Simulation summary

| compound | space group | theory | result | measured |
|---|---|---|---|---|
| Zr3Ca7Sb2O18 | P1, #1 | r²SCAN | density 4.65 g/cm³; energy relative to the most stable decomposition products 1 meV per atom; cohesive energy per atom 6.02 eV per atom | - |
| AlCsI4 | Pnma, #62 | r2SCAN+rVV10 | enthalpy of formation -1.16 eV per atom | - |
| CsCl-type HgNd | - | r²SCAN | density 10.33 g/cm³; energy relative to the most stable decomposition products -39 meV per atom; density of states at the Fermi level 1.10 per eV per atom | - |
| CrFeO3 | R3c, #161 | r²SCAN | volume 9.8 Å^3/atom | - |
| Cd2VO7P | P21/m, #11 | r2SCAN+U | enthalpy of formation -2.17 eV per atom | - |
| Sc2Ni3As | P63/mmc | r²SCAN | magnetic moment 0.00 μ_B/atom | - |
| BAsS3 | P213, #198 | r²SCAN | magnetic moment 0.00 μ_B/atom | - |
| CuOs2NbTi4 | P4/mmm, #123 | r²SCAN | enthalpy of formation -0.39 eV per atom | - |
| YMnCo | Imma | r²SCAN | magnetic moment 1.31 μ_B/atom | - |
| SnMgTl2Te4 | I-42m, #121 | HSE06 | magnetic moment 0.00 μ_B/atom | - |
| ReWTa4B4 | P4/m, #83 | PBE | bulk modulus K 299 GPa | - |
| FeCsO3 | P63/mmc, #194 | r2SCAN+U | maximum atomic magnetic moment μ_max 2.65 Bohr magnetons; μ_0M 0.00 T; energetic preference for ferromagnetism over the lowest-lying alternative ordering -152 meV per magnetic atom | - |
| Mo2CF2 | R-3m | r2SCAN+rVV10 | density 6.97 g/cm³; energy relative to the most stable decomposition products 351 meV per atom; cohesive energy per atom 5.41 eV per atom; density of states at the Fermi level 0.40 per eV per atom | - |
| HgAgTi2 | P4/mmm, #123 | optB86b-vdW | volume 17.4 Å^3/atom | - |
| AlHF4 | P21/c, #14 | r²SCAN | shear modulus μ 32 GPa; Young modulus 71 GPa | - |
| InNaTe2 | I4/mcm, #140 | HSEsol | volume 30.3 Å^3/atom | volume = 31.53 Å³/atom (diffraction) |
| NiAs-type VP | P63/mmc | r²SCAN | bulk modulus K 123 GPa | - |
| KB2PO6 | P21, #4 | HSE06 | calculated energy gap 8.18 eV | - |
| Al2YLuO6 | P21/m, #11 | PBE | density 6.65 g/cm³; energy relative to the most stable decomposition products 28 meV per atom; cohesive energy per atom 6.67 eV per atom | - |
| Ti2C | Fd-3m, #227 | r²SCAN | volume 13.3 Å^3/atom | - |
| PbCaLi | P-6m2, #187 | PBE | density 5.36 g/cm³; energy relative to the most stable decomposition products -22 meV per atom; cohesive energy per atom 2.63 eV per atom; density of states at the Fermi level 0.36 per eV per atom | - |
| PuNi3-type Fe3Gd | R-3m, #166 | r²SCAN | maximum atomic magnetic moment μ_max 7.58 Bohr magnetons; μ_0M 0.11 T; magnitude of the spin polarisation P at the Fermi energy 54 %; energetic preference for ferromagnetism over the lowest-lying alternative ordering -150 meV per magnetic atom | net moment = 0.403 μB/atom (at 2 K, by SQUID magnetometry, on a polycrystal) |
| TeO3 | R32 | PBE | enthalpy of formation -0.61 eV per atom | TeO3 (R-3c): formation enthalpy = -348 kJ/mol (298 K) |
| Mo3Nb2GdH4 | P4/mmm, #123 | r²SCAN | bulk modulus K 180 GPa | - |